Computed values

- CdI2-type vanadium diiodide in P-3m1, uniaxial strain ε = +3% along [1-100]: r2SCAN+D3(BJ) magnetization M 1.00 μB/atom
- Na2RaSnSe4 in I-42m: mBEEF formation energy from the elements -1.25 eV/atom
- Ga2SbS4 in I4/m, +2.4% equibiaxial strain in (001), other strain components zero: LAK (remark: doubtful: a missing or small moment may come from starting with too little spin, or none) computed bandgap 0.00 eV
- TaWV2Ge2 in P4mm: r2SCAN+D3(BJ) density of states within about 0.4 eV of the Fermi energy 0.609 states/eV per atom
- TiGeN2O in Cc: OFR2 formation energy from the elements -1.28 eV/atom
- LaPtGa3 in I4mm: N12 density of states within about 0.2 eV of the Fermi energy 0.464 states/eV per atom
- zinc tin phosphide (ZnSnP2) in P-4m2, +2% equibiaxial strain in (001), other strain components zero: GGA-PBEsol E_strain 8.520 meV per atom, mean in-plane stress σ∥ (positive = tensile) 3.059 GPa
- CaMn2P2 in P-3m1, uniaxial strain ε = -1.5% along [0001]: TPSS (remark: doubtful) E_strain 1.874 meV per atom, uniaxial stress (tension positive) -2.260 GPa
- CdAlAsS in R3m: MACE-MPA-0+D3(BJ) (machine-learned potential) min. optical phonon freq. at Γ (imag. as negative) 54.85 cm⁻¹
- BaSr3Pd in I4mm: SCAN+rVV10 density of states within about 0.2 eV of the Fermi energy 0.664 states/eV per atom
- V4Se4BrCl3 in Cm: r2SCAN+D3(BJ) VRH shear modulus G 20.56 GPa, E_Hill 50.81 GPa, highest Γ-point phonon frequency of the simulation cell 341.7 cm⁻¹, maximum spin magnetic moment on a single atom 1.974 Bohr magnetons, Voigt-Reuss-Hill Poisson ratio ν_VRH 0.235
- LiSnNO in R3m: r²SCAN computed bandgap 1.36 eV
- Hf4AgCu in P4/mmm: DFT-LDA computed bandgap 0.00 eV
- gray selenium, [0001]–[1-100] shear strain: +1.12%: PET-MAD-S 1.6+D3(BJ) (machine-learned potential) min. optical phonon freq. at Γ (imag. as negative) 94.19 cm⁻¹
- iron palladium (FePd) in Fddd: r²SCAN a-axis length 5.320 angstrom, unit cell dimension b 5.317 angstrom, cell parameter along the c axis 7.781 angstrom, theoretical density 9.793 g/cc, ⟨dNN⟩ 2.659 angstrom, average distance from Pd to its 12 nearest neighbors 2.690 angstrom
- CoIr3Sb4Se4 in R3, on the lattice of CoIr3Sb4Te4: HSE computed bandgap 1.42 eV
- CaLa2AgAl3Ge2 in Amm2: HSE cell volume per atom 22.7 Å3/atom
- Ta2Mo5 in I4/mmm: r2SCAN-L cell volume per atom 16.4 Å3/atom
- Sb2InGaS6 in R3: r²SCAN cell volume per atom 23.9 Å3/atom
- Mg2Zn5S7 in R3m: r²SCAN min. optical phonon freq. at Γ (imag. as negative) 32.09 cm⁻¹
- YBaCuFeO5 in P4mm, uniaxial strain ε = +2% along [001]: r2SCAN-L (remark: not the ground state) density of states within about 0.2 eV of the Fermi energy 0.160 states/eV per atom, spin polarisation of the electronic states near the Fermi level 1.10 %, maximum spin magnetic moment on a single atom 3.762 Bohr magnetons
- Re3Si4 in I4/mmm, at p = 8 GPa: r²SCAN cell volume per atom 12.6 Å3/atom
- Pb4Se3S in Cm: PET-OMat-S (machine-learned potential) bulk modulus B0 7 GPa
- HfPb2GeO8 in Cmm2: GGA-PBEsol formation energy from the elements -1.70 eV/atom
- cuprous chromite (CuCrO2) in Cmcm, at p = 1.5 GPa: AM05+U magnetization M 0.00 μB/atom
- chalcopyrite copper gallium diselenide, biaxially strained by +2.25% in the (110) plane: PET-OMat-S+D3(BJ) (machine-learned potential) cell volume per atom 22.3 Å3/atom; vs measured: unstrained CuGaSe2 (I-42d): volume 21.76 Å³/atom (293 K, diffraction)
- TiMo7 in P4/mmm, biaxially strained by -3% in the (001) plane: BLYP density of states within about 0.2 eV of the Fermi energy 0.539 states/eV per atom
- wurtzite cadmium selenide, biaxially strained by -1.5% in the (11-20) plane: PBEsol+D3(BJ) E_strain 2.566 meV per atom, mean in-plane stress σ∥ (positive = tensile) -0.919 GPa
- InAl5P4Sb2 in P3m1: r²SCAN (remark: without LO-TO splitting) ω_max(Γ) 451 cm⁻¹
- NaNO3 in R32: HSE cell volume per atom 13.1 Å3/atom; vs measured: NaNO3 (R-3c): volume 12.28 Å³/atom (diffraction)
- NaZn2GaO4 in I-42m, biaxially strained by +1% in the (110) plane: CHGNet 0.3.0 (machine-learned potential) E_strain 1.054 meV per atom, mean in-plane stress σ∥ (positive = tensile) 1.323 GPa
- TaNb2N3 in P-62c: HSE formation energy from the elements -1.30 eV/atom